Calculated properties

## BaCd4La in F-43m, #216, -1.5% axial strain in the [001] direction
PBEsol results
cell volume per atom: 27 Å³ per atom

## CdAuP3 in C2/m, #12, (010)-plane biaxial strain: -3%
SevenNet-0 (machine-learned potential) results
cell volume per atom: 20 Å³ per atom

## MgBi2 in Cmcm, #63
MACE-MPA-0 (machine-learned potential) results
cell volume per atom: 29 Å³ per atom

## Cu2CoSnS4 in Fmm2, #42, +1% axial strain in the [001] direction
PBE results
cell volume per atom: 20 Å³ per atom
experiment: unstrained Cu2CoSnS4 (I-42m): volume 19.63 Å³/atom (diffraction)

## SrMg3 in P63/mmc, +1.5% biaxial strain in the (0001) plane
PBE results
cell volume per atom: 31 Å³ per atom

## W3Nb5 in Cmm2, #35
PET-OMat-S (machine-learned potential) results
cell volume per atom: 17 Å³ per atom

## VNbO4 in I-4m2, #119
PET-OMat-S (machine-learned potential) results
cell volume per atom: 13 Å³ per atom

## CdZn5O6 in P3m1, #156, under an applied pressure of 16 GPa
WC results
cell volume per atom: 11 Å³ per atom